DFT results

## L12 VPd₃
PBEsol+SOC results
electronic density of states near the Fermi level (within about 0.2 eV): 1.207 states/eV per atom
largest local magnetic moment (spin contribution): 1.341 μB
maximum absolute site-resolved orbital moment m_orb: 0.025 μB

## AuAgPdSn intermetallic (#40), lattice parameters set to AuCuPdSn values
r2SCAN meta-GGA results
electronic density of states near the Fermi level (within about 0.2 eV): 0.341 states/eV per atom

## Rb₂NbBr₄I₂ (#139)
DFT-LDA results
electronic density of states near the Fermi level (within about 0.2 eV): 1.048 states/eV per atom

## Hf₂WAl₂Ga intermetallic (#12)
r2SCAN meta-GGA results
electronic density of states near the Fermi level (within about 0.2 eV): 0.542 states/eV per atom

## PbGe₃C₂ (#156)
SG4 results
remark: doubtful
electronic density of states near the Fermi level (within about 0.2 eV): 0.165 states/eV per atom

## Ni₂CuSn₄ intermetallic (#166), +2% (0001) biaxial strain
optB88-vdW results
electronic density of states near the Fermi level (within about 0.2 eV): 0.390 states/eV per atom

## hcp cobalt (#194), -0.8% [1-100] uniaxial strain
HISS results
electronic density of states near the Fermi level (within about 0.2 eV): 0.460 states/eV per atom
near-EF spin polarization: -55.49 %
largest local magnetic moment (spin contribution): 2.086 μB
measured: unstrained Co (P63/mmc): ordered moment = 1.71 μB (powder, for Co)

## Ir₃Si (iridium silicide) (#140)
r2SCAN meta-GGA results
electronic density of states near the Fermi level (within about 0.2 eV): 0.533 states/eV per atom

## ordered Au₃In₀.₅Al₀.₅ (#123)
SG4 results
electronic density of states near the Fermi level (within about 0.2 eV): 0.318 states/eV per atom

## SnCd3Se4 (I4/mmm)
SOGGA11 results
electronic density of states near the Fermi level (within about 0.2 eV): 0.148 states/eV per atom

## Mn₂Au₄Pd₃ intermetallic (#12), lattice parameters set to Mn₂Au₄Cu₃ values
r2SCAN meta-GGA results
electronic density of states near the Fermi level (within about 0.2 eV): 0.357 states/eV per atom
near-EF spin polarization: -24.87 %
largest local magnetic moment (spin contribution): 4.236 μB

## Co₂ZrSi₂ (cobalt zirconium silicide) (#139), -3% [100] uniaxial strain
mBEEF results
electronic density of states near the Fermi level (within about 0.2 eV): 0.388 states/eV per atom
strain-induced change in total energy: 11.02 meV per atom
applied uniaxial stress (σ > 0 for tension): -8.787 GPa

## La₂Pd₂In intermetallic (#127)
r2SCAN meta-GGA results
remark: doubtful
electronic density of states near the Fermi level (within about 0.2 eV): 0.529 states/eV per atom

## AuAg₂SnBi intermetallic (#156)
HSE12s results
electronic density of states near the Fermi level (within about 0.2 eV): 0.404 states/eV per atom

## HfAl3C2N2 (C2/m), on the lattice of HfMo3C2N2
HSE06 hybrid DFT results
electronic density of states near the Fermi level (within about 0.2 eV): 0.156 states/eV per atom

## CaCdGa₃ intermetallic (#119)
HSE06 hybrid DFT results
electronic density of states near the Fermi level (within about 0.2 eV): 0.173 states/eV per atom

## Ru₂AgCu₅ intermetallic (#156), -3% [0001] uniaxial strain
MS-B86bl results
electronic density of states near the Fermi level (within about 0.2 eV): 0.764 states/eV per atom
strain-induced change in total energy: 10.29 meV per atom
applied uniaxial stress (σ > 0 for tension): -7.535 GPa

## SnSc₂Te₄ (tin scandium telluride) (#166)
rev-vdW-DF2 results
electronic density of states near the Fermi level (within about 0.2 eV): 0.896 states/eV per atom
energy per atom referenced to the I-4m2 structure: 493.1 meV per atom

## ordered SrMn₂Si₁.₅Ge₀.₅ (#38), pressure: 6 GPa
r2SCAN meta-GGA results
remark: doubtful: the cells may be in different spin or electronic states, so their differences needn't come from the stated change
electronic density of states near the Fermi level (within about 0.2 eV): 0.470 states/eV per atom
near-EF spin polarization: -32.66 %
largest local magnetic moment (spin contribution): 2.551 μB

## CdScAu intermetallic (#189), lattice parameters set to MgScAu values
r2SCAN+SOC results
electronic density of states near the Fermi level (within about 0.2 eV): 0.702 states/eV per atom

## SrCu2GeSb2 (P-3m1), -1% biaxial strain in the (0001) plane
optB88-vdW results
electronic density of states near the Fermi level (within about 0.2 eV): 0.117 states/eV per atom

## TaV6 (I4/mmm)
HISS results
remark: doubtful: it relaxed to a cell whose proportions differ from the given one's by over 8%
electronic density of states near the Fermi level (within about 0.2 eV): 0.740 states/eV per atom

## Y2GaAl4Si (Amm2), +1.5% biaxial strain in the (001) plane
r2SCAN+SOC results
electronic density of states near the Fermi level (within about 0.2 eV): 0.227 states/eV per atom

## Hf₃C₂ (hafnium carbide) (#127), lattice parameters set to Hf₃B₂ values
DFT-LDA results
electronic density of states near the Fermi level (within about 0.2 eV): 0.777 states/eV per atom